In the lab, unstrained AgInS2 (chalcopyrite, I-42d) shows a band gap of 1.9 eV. Calculations on chalcopyrite AgInS2 (No. 122) (biaxially strained by -4.5% in the (001) plane, cell otherwise fixed) with B3PW91 yield a theoretical min. direct gap of 1.892 eV. Measurements on AgAlS2 (I-42d) find a band gap of 3.13 eV (single crystal, room-temperature gap). With DFT (r2SCAN), we obtain for AgAlS2 (P3m1) a theoretical min. direct gap of 2.394 eV. Calculations on Ga2BP3 (No. 156) ((0001) in-plane biaxial strain of -1.5%) with hybrid DFT (HSE06) yield a theoretical min. direct gap of 1.857 eV. Calculations on BeCd3S4 (P-43m) (on the lattice of BeZn3S4) with mTASK yield a theoretical min. direct gap of 4.141 eV. With r2SCAN+rVV10+SOC, we obtain for MgBi2Te4 (R-3m) (remark: doubtful: the gap is so narrow that the bands may be crossed or inverted) a theoretical min. direct gap of 0.085 eV. In the lab, AlN (F-43m) shows a smallest direct gap of 5.93 eV (film, spectroscopic ellipsometry). Calculations on cubic AlN (No. 216) ([110] axis strained uniaxially by -1%) with evGW0@r2SCAN yield a theoretical min. direct gap of 6.412 eV. Calculations on YGaAl3N5 (Imm2) (+1.5% biaxial strain in the (100) plane, other dimensions held) with TASK yield a theoretical min. direct gap of 3.245 eV. With hybrid DFT (HSE06), we obtain for Ge3SiC4 (No. 187) a theoretical min. direct gap of 2.282 eV. Calculations on FrCsAt2 (P4/mmm) (+0.8% biaxial strain in the (001) plane) with SCAN0 yield a theoretical min. direct gap of 4.480 eV. In the lab, In2S3 (β, I41/amd) shows a smallest direct gap of 2.03 eV (300 K, optical). Calculations on In2S3 (indium sulfide) (No. 109) with DD-r2SCANH yield a theoretical min. direct gap of 3.711 eV. Calculations on ZrTi2S2Se4 (No. 12) with r2SCAN+rVV10 (remark: doubtful: the gap is so narrow that the bands may be crossed or inverted) yield a theoretical min. direct gap of 0.328 eV. With rVV10, we obtain for Sc3BiSeTe5 (No. 8) ((100) in-plane biaxial strain of -2%) a theoretical min. direct gap of 0.623 eV.